- In2PSb in P-4m2, tetragonal, neutral Sb vacancy, 32-atom cell: WC computed largest spacing between adjacent energy levels near the Fermi level 0.298 eV, computed electronic gap between occupied and empty levels 0.000 eV
- scandium gallium aluminum nitride Sc2GaAlN4 in I-4, tetragonal, neutral Ga antisite on the Al site, 32-atom cell: PBEsol computed largest spacing between adjacent energy levels near the Fermi level 2.701 eV, computed electronic gap between occupied and empty levels 2.701 eV
- magnesium zinc oxide MgZnO2 in P3m1, trigonal, neutral Zn vacancy (site 1 of 3), 48-atom cell: PBEsol (remark: doubtful: the moment doesn't fit the electron count, so bands are partly filled on this k-mesh) computed largest spacing between adjacent energy levels near the Fermi level 2.276 eV, computed electronic gap between occupied and empty levels 0.000 eV; vs observed: Mg0.5Zn0.5O (alloy): band gap 4.5 eV (film, metastable solid solution)
- Cs2SiF6 in Fm-3m, cubic, neutral Cu interstitial, 36-atom cell: PBE+D3(BJ) computed largest spacing between adjacent energy levels near the Fermi level 2.210 eV, computed electronic gap between occupied and empty levels 0.677 eV
- Ge3Si3SeN7 in P1, triclinic, middle pair: HSE06 computed largest spacing between adjacent energy levels near the Fermi level 1.057 eV, computed electronic gap between occupied and empty levels 0.675 eV
- barium manganese oxide BaMnO3 in P63mc, hexagonal, neutral Mn vacancy, 30-atom cell: PW91 computed largest spacing between adjacent energy levels near the Fermi level 0.541 eV, computed electronic gap between occupied and empty levels 0.000 eV
- baddeleyite-type HfO2, Sc at the Hf position, 1 in 8: r²SCAN computed largest spacing between adjacent energy levels near the Fermi level 4.339 eV, computed electronic gap between occupied and empty levels 0.000 eV; vs observed: undoped HfO2 (monoclinic, P21/c): band gap 5.8 eV
- SnGeSiN4 in Pm, monoclinic, neutral Si antisite on the Sn site (site 1 of 2), 28-atom cell: HSE06@PBE computed largest spacing between adjacent energy levels near the Fermi level 3.266 eV, computed electronic gap between occupied and empty levels 3.266 eV
- Al5InN6 in P2/m, neutral N vacancy (site 3 of 4), 24-atom cell: LAK computed largest spacing between adjacent energy levels near the Fermi level 2.237 eV, computed electronic gap between occupied and empty levels 0.000 eV
- wurtzite InN in P63mc, hexagonal, neutral N vacancy, under -1.5% of biaxial strain in the (0001) plane, 36-atom cell: PBE computed largest spacing between adjacent energy levels near the Fermi level 0.835 eV, computed electronic gap between occupied and empty levels 0.000 eV; vs observed: undoped InN (P63mc): band gap 0.68 eV (300 K, direct)
- GaAlO3 in R32, neutral O vacancy (site 1 of 2), 40-atom cell: PBEsol computed largest spacing between adjacent energy levels near the Fermi level 3.241 eV, computed electronic gap between occupied and empty levels 3.241 eV; vs observed: GaAlO3 (alloy, R-3c): band gap 6.45 eV (film, XPS energy-loss onset)
- Al8As7Sb in C2, Hg substituting for Al (site 2 of 4), 1 in 16: PBEsol computed largest spacing between adjacent energy levels near the Fermi level 1.041 eV, computed electronic gap between occupied and empty levels 0.000 eV
- Cs3Rb3Cl3IBr2 in Cmm2, Te substituting for Br, 1 in 6: PBEsol computed largest spacing between adjacent energy levels near the Fermi level 2.879 eV, computed electronic gap between occupied and empty levels 0.000 eV
- LuScSi2O7 in C2, Sb substituting for Si, 1 in 8: HSEsol (remark: doubtful) computed largest spacing between adjacent energy levels near the Fermi level 2.532 eV
- BiSbSTe2 in R3m, rhombohedral, As at the Te position (next to 3 Bi and 3 S), under +1% of biaxial strain in the (0001) plane, 1 in 14: PBE+D3(BJ) computed largest spacing between adjacent energy levels near the Fermi level 0.326 eV, computed electronic gap between occupied and empty levels 0.000 eV
- ZrSSe, 2D form: HSE06 computed largest spacing between adjacent energy levels near the Fermi level 1.579 eV, computed electronic gap between occupied and empty levels 1.579 eV